Simulation summary

Calculations on MgLaHg₂ (Fm-3m) (under uniaxial strain of +2% in the [110] direction) with RPBE yield an electronic density of states near the Fermi level (within about 0.2 eV) of 0.492 states/eV per atom and an average Fermi velocity of 7.162 10⁵ m/s.
Calculations on CsCl-type ScAg with rev-vdW-DF2 yield an electronic density of states near the Fermi level (within about 0.2 eV) of 0.822 states/eV per atom.
Calculations on Mo₂Nb₂CN₃ (P3m1) (at the lattice parameters of Mo₂Ru₂CN₃) with TPSS yield an electronic density of states near the Fermi level (within about 0.2 eV) of 0.321 states/eV per atom.
Calculations on monoclinic CoGe (C2/m) (under +1.5% shear between [010] and [100]) with vdW-DF-cx yield an electronic density of states near the Fermi level (within about 0.2 eV) of 0.586 states/eV per atom.
With DFT (PBE), we obtain for CsCoCl₃ (P6₃/mmc) an electronic density of states near the Fermi level (within about 0.2 eV) of 0.755 states/eV per atom, a spin polarisation in the vicinity of the Fermi level of -99.91 % and a largest atomic spin magnetic moment of 2.479 μB. In the lab, it shows an ordered moment of 3.11 μB (single crystal, for Co, neutron diffraction).
Calculations on PbSi₂Ge₃ (P3m1) (ε_biax = +2.25% in the (0001) plane, all other strains zero) with DFT (PBEsol) yield an electronic density of states near the Fermi level (within about 0.2 eV) of 0.143 states/eV per atom.
With DFT-LDA, we obtain for PbZnSeTe (Fmmm) (at 2 GPa) an electronic density of states near the Fermi level (within about 0.2 eV) of 0.448 states/eV per atom.
Calculations on TaRuRhCo (Pmmm) (at 5 GPa) with DFT (PBE) yield an electronic density of states near the Fermi level (within about 0.2 eV) of 0.923 states/eV per atom and an average Fermi velocity of 3.789 10⁵ m/s.
With revPBE, we obtain for RhCu (P-6m2) (-2% biaxial strain in the (0001) plane) (remark: doubtful) an electronic density of states near the Fermi level (within about 0.2 eV) of 1.324 states/eV per atom.
With DFT (PBEsol), we obtain for a 2D sheet of TiSSe an electronic density of states near the Fermi level (within about 0.2 eV) of 0.251 states/eV per atom.
With DFT-LDA, we obtain for TiIrO₄ (Cmmm) (under uniaxial strain of +1% in the [001] direction) an electronic density of states near the Fermi level (within about 0.2 eV) of 0.366 states/eV per atom.
With TPSS, we obtain for Mg₂AsTe₂ (P6₃/mmc) an electronic density of states near the Fermi level (within about 0.2 eV) of 0.728 states/eV per atom.
Calculations on Ti4AlGeC2 (P-6m2) with WC yield an electronic density of states near the Fermi level (within about 0.2 eV) of 0.380 states/eV per atom.
With DFT (PBE), we obtain for TaAs (P-6m2) (-3% biaxial strain in the (0001) plane) an electronic density of states near the Fermi level (within about 0.2 eV) of 0.103 states/eV per atom, an E(ε) − E(0) of 24.52 meV per atom and a mean in-plane normal stress in the tension-positive convention of -7.620 GPa.
With RPBE, we obtain for HfZr₂Ti₂N₅ (R-3m) (under uniaxial strain of -1% in the [0001] direction) an electronic density of states near the Fermi level (within about 0.2 eV) of 0.350 states/eV per atom.
With DFT (r2SCAN), we obtain for In (Fm-3m) an electronic density of states near the Fermi level (within about 0.2 eV) of 0.434 states/eV per atom, an average Fermi velocity of 15.21 10⁵ m/s, an elastic stiffness c11 of 43.09 GPa, an elastic stiffness c12 of 43.70 GPa and an elastic stiffness c44 of 7.18 GPa.
With WC, we obtain for Co2NiSi6 (I4/mmm) an electronic density of states near the Fermi level (within about 0.2 eV) of 0.256 states/eV per atom.
With DFT (PBE), we obtain for ScGaTe2H2 (Pmm2) an electronic density of states near the Fermi level (within about 0.2 eV) of 0.208 states/eV per atom.
With SCAN, we obtain for a 2D sheet of W₄Te₃S₅ (biaxial strain ε_∥ = -0.75%) an electronic density of states near the Fermi level (within about 0.2 eV) of 0.220 states/eV per atom.
With DFT-LDA, we obtain for Pt₂IrAg (C2/m) an electronic density of states near the Fermi level (within about 0.2 eV) of 1.357 states/eV per atom and an average Fermi velocity of 2.754 10⁵ m/s.
Calculations on In₂BSb₃ (Imm2) (under uniaxial strain of -1.2% in the [001] direction) with DFT (r2SCAN) yield an electronic density of states near the Fermi level (within about 0.2 eV) of 0.047 states/eV per atom, an E(ε) − E(0) of 0.881 meV per atom and a tension-positive uniaxial stress of -0.779 GPa.
With SCAN, we obtain for TiTaGe2 (Pmm2) an electronic density of states near the Fermi level (within about 0.2 eV) of 0.413 states/eV per atom and an average Fermi velocity of 6.233 10⁵ m/s.
Calculations on TiVGe₄ (F222) (under biaxial strain of -0.8% in the (001) plane) with RPBE yield an electronic density of states near the Fermi level (within about 0.2 eV) of 0.402 states/eV per atom.
Calculations on CoPdNiSi₆ (Imm2) with optB88-vdW yield an electronic density of states near the Fermi level (within about 0.2 eV) of 0.250 states/eV per atom.